[HSE06+D3] NaLiTe (Pnma): computed band gap = 3.5 eV
[r2SCAN+U+rVV10] MnNbOF5·4H2O (P21): computed band gap = 2.4 eV
[HSE06 hybrid DFT] BaSr2O3 (Immm): computed band gap = 3.9 eV
[HSE06 hybrid DFT] LiUNbO6 (P21/c): computed band gap = 3.7 eV
[HSE06 hybrid DFT] CaSn4Te5 (I4/mmm): computed band gap = 0.5 eV
[r2SCAN meta-GGA] Ni7SnP2 (I4/mmm): computed band gap = 0.0 eV
[r2SCAN+rVV10] Ba5As2O2 (Ima2): computed band gap = 1.3 eV
[DD-r2SCANH with spin-orbit coupling] SrLaGa3O7 (Cmm2): computed band gap = 6.5 eV
[HSE06 hybrid DFT] In2V2O7 (C2/m): computed band gap = 1.3 eV
[DD-r2SCANH with spin-orbit coupling] Ag2HgSiSe3S (P1): computed band gap = 1.8 eV
[HSE06 hybrid DFT] KSmGeSe4 (P21) (remark: 4f levels left out): computed band gap = 2.5 eV [expt.: band gap = 2.2 eV]
[HSE06 hybrid DFT] rhombohedral BiAlO3 (R3c): computed band gap = 4.1 eV